formula & space group & case & theory & remark & highest-frequency Γ mode without LO–TO splitting [1/cm] & expt. \\
\hline
orthorhombic SiC & Amm2 & +1% (001) biaxial strain & DFT-PBEsol & without LO-TO splitting & 874 & unstrained SiC (3-layer polytype, F-43m): highest zone-centre phonon 795 cm⁻¹ (Raman) \\
orthorhombic HgCd2SeTe2 & Imm2 & - & PET-MAD-S 1.6+D3(BJ) (machine-learned potential) & without LO-TO splitting & 169 & - \\
WC-type NbN & - & under +2.4% shear between [1-100] and [11-20] & DFT-PBEsol & without LO-TO splitting & 547 & - \\
Y2GaAs3 & P-6m2 & - & PET-MAD-S 1.6 (machine-learned potential) & without LO-TO splitting & 217 & - \\
hexagonal MoRu & P-6m2 & P = 7.5 GPa & DFT-PBEsol & without LO-TO splitting & 184 & - \\
β-Si3N4 & P63/m & - & DFT-PBEsol & without LO-TO splitting & 1041 & highest zone-centre phonon 1045 cm⁻¹ (beta, ceramic, 300 K, micro-Raman) \\
monoclinic ZrSn2N4 & Pm & - & PET-OMat-S (machine-learned potential) & without LO-TO splitting & 767 & - \\
trigonal Lu2NAs & P3m1 & - & SevenNet-l3i5 (machine-learned potential) & doubtful: it relaxed to a cell whose proportions differ from the given one's by over 8%; without LO-TO splitting & 476 & - \\